bismuth manganese tin oxide BiMnSnO6 (space group P4_2nm), (210) facet, outermost layer 4 O, subsurface O, BiMnSnO (out of BiMnSnO2) and 3 O, from the bulk band edges; DFT (r2SCAN); ionization potential 6.42 eV
9R-BaMnO3 (space group R-3m), (10-11) surface, ending in Ba over O, from the bulk band edges; r2SCAN+U; ionization potential 5.05 eV
corundum-type chromia, (0001) facet, outermost layer Cr, subsurface 3 O, from the bulk band edges; hybrid DFT (HSE06); ionization potential 5.78 eV
scandium(III) sulfide (space group R-3), (0001) facet, outermost layer half a layer of Sc, subsurface 3 S, from the bulk band edges; hybrid DFT (HSE06); ionization potential 4.76 eV
C32H28CaO14PbS4 (space group C2/m), (010) facet, outermost layer 2 O (out of C2O2), subsurface S (out of C2S), 2 H, 2 C (out of C2S), 2 C, 2 H, 2 C (out of C2O2) and 2 C, from the bulk band edges; hybrid DFT (HSE06); ionization potential 8.07 eV
Mg2Te3O8 (space group C2/c), (001) facet, outermost layer O, subsurface Te, from the bulk band edges; DFT (r2SCAN); ionization potential 6.25 eV
rhombohedral barium bismuthate (space group R-3), (11-20) facet, outermost layer O, subsurface O and O, from the bulk band edges; DFT (r2SCAN); ionization potential 4.78 eV
barium strontium silver phosphide BaSrAg2P2 (space group P-3m1), (0001) facet, outermost layer half a layer of Ba, subsurface AgP, from the bulk band edges; hybrid DFT (HSE06) (remark: The ionisation energy lies outside the usual range, so it may be wrong); ionization potential 1.24 eV
hardystonite (ZnCa2Si2O7), (110) facet, outermost layer SiO, subsurface 2 O, from the bulk band edges; hybrid DFT (HSE06); ionization potential 7.43 eV
thallium thulium sulfide TlTmS2 (space group R-3m), (0001) facet, outermost layer half a layer of Tl, subsurface S, from the bulk band edges; r2SCAN+rVV10 (remark: 4f levels left out); ionization potential 3.97 eV
GeSbTe3 (space group R-3), (0001) facet, outermost layer 3 Te, subsurface Ge, from the bulk band edges; hybrid DFT (HSE06); ionization potential 4.82 eV
calcium tin selenide Ca2SnSe3 (space group Immm), (001) facet, outermost layer half a layer of SnSe, subsurface CaSe, from the bulk band edges; r2SCAN+rVV10; ionization potential 4.96 eV
Ti2O9P2 (space group P-1), (101) facet, outermost layer O, subsurface O, P, 2 O, OP and 2 O, from the bulk band edges; DFT (r2SCAN); ionization potential 10.54 eV
GaLaTeO6 (space group P-31c), (10-11) facet, outermost layer half a layer of La, subsurface O, from the bulk band edges; hybrid DFT (HSE06); ionization potential 7.46 eV
CoLaSeO6 (space group P312), (10-10) facet, outermost layer LaO2, subsurface Se, from the bulk band edges; hybrid DFT (HSE06); ionization potential 5.22 eV
Ca5Se4S (space group Immm), (001) facet, outermost layer half a layer of CaSe, subsurface CaSe, CaSe and CaS, from the bulk band edges; hybrid DFT (HSE06); ionization potential 5.31 eV
BaMoF6 (space group P-1), (10-1) surface, ending in F over F, F and BaMo, from the bulk band edges; r2SCAN+U; ionization potential 7.09 eV
SnCrGeO6 (space group P4_2nm), (100) facet, outermost layer 2 O, subsurface O, from the bulk band edges; r2SCAN+U; ionization potential 7.67 eV
tantalum(V) nitride (space group Cmcm), (110) facet, outermost layer 2 N, subsurface N, from the bulk band edges; DFT (r2SCAN); ionization potential 5.83 eV [expt.: Ta3N5 (orthorhombic, Cmcm): ionisation energy 6.2 eV (nanostructure, UPS)]
Bi2OSe2 (space group P4/nmm), (001) facet, outermost layer Se, subsurface Bi, from the bulk band edges; hybrid DFT (HSE06); ionization potential 5.65 eV
yttrium bismuth oxide YBiO4 (space group P2/c), (111) facet, outermost layer half a layer of O, subsurface O, half a layer of O and O, from the bulk band edges; DFT (r2SCAN); ionization potential 7.05 eV
SrCaSnP2O8 (space group P2_1/m), (001) facet, outermost layer Sn, subsurface O, from the bulk band edges; DFT (r2SCAN); ionization potential 6.03 eV
MgCdSi2P4 (space group I-4), (110) surface, ending in P over CdSi, from the bulk band edges; DFT (r2SCAN); ionization potential 5.79 eV
potassium lithium silicide K3LiSi4 (space group Pnma), (010) facet, outermost layer half a layer of Li, subsurface K, from the bulk band edges; hybrid DFT (HSE06); ionization potential 3.09 eV
Ca2Sb2O2Se3 (space group C2/m), (100) surface, ending in half a plane of Se over Ca, from the bulk band edges; DFT (r2SCAN); ionization potential 4.12 eV
cubic iron(III) fluoride (space group Pm-3m), (111) facet, outermost layer half a layer of F, subsurface Fe, from the bulk band edges; r2SCAN+U; ionization potential 11.25 eV
orthorhombic zinc monoantimonide, (010) facet, outermost layer Zn, subsurface Sb, from the bulk band edges; hybrid DFT (HSE06); ionization potential 4.55 eV
Pr4N2Te3 (space group Pnma), (101) surface, ending in 2 Te over Te, from the bulk band edges; hybrid DFT (HSE06) (remark: 4f levels left out); ionization potential 4.49 eV
Ga2Cu2TeSe3 (space group C2), (110) facet, outermost layer Te, subsurface Ga, from the bulk band edges; DFT (r2SCAN); ionization potential 4.86 eV
platinum vanadium oxide PtVO4 (space group I4_1md), (110) facet, outermost layer 2 O, subsurface PtV, from the bulk band edges; DFT (r2SCAN); ionization potential 6.52 eV
Mg5Se4S (space group Immm), (010) facet, outermost layer Mg5Se4S, subsurface Mg5Se4S, from the bulk band edges; DFT (r2SCAN); ionization potential 5.19 eV
Sr4Te3Se (space group P2/c), (121) facet, outermost layer Sr4Te3Se, subsurface Sr4Te3Se, from the bulk band edges; hybrid DFT (HSE06); ionization potential 4.85 eV